Computed values

[TPSS] Al2NP [R3m, #160], (0001) in-plane biaxial strain of +2.4%: strain-induced change in total energy = 12.27 meV/atom, direction-averaged in-plane stress σ_ip (positive for tension) = 5.235 GPa
[PBE+D3(BJ)] ordered Cd0.5Zn0.5Te [P3m1, #156]: formation energy per atom = -0.35 eV per atom
[PBEsol] ordered ZnSe0.2Te0.8 [Imm2, #44], (001) in-plane biaxial strain of +0.75%: average volume per atom = 26.8 A^3/atom
[r2SCAN] B2LaO6Sc [R-3, #148], +1.5% strain along [11-20], no Poisson relaxation (remark: doubtful): orientationally averaged effective hole mass (harmonic average) = 1.918 m_0
[PBE0] cesium cadmium tribromide [P63/mmc, #194]: theoretical min. direct gap = 4.668 eV; vs experiment: optical gap = 4.1 eV (experimental value quoted from earlier work)
[PET-MAD-S 1.6 (machine-learned potential)] AlW3 [Fm-3m, #225]: formation energy per atom = 0.14 eV per atom
[PBEsol] Cd4Mg2S3Se3 [P3m1, #156], under 4 GPa: average volume per atom = 24.1 A^3/atom
[PBEsol] CdGeMgO6Sn [R3, #146]: CBM effective mass = 0.24 m_0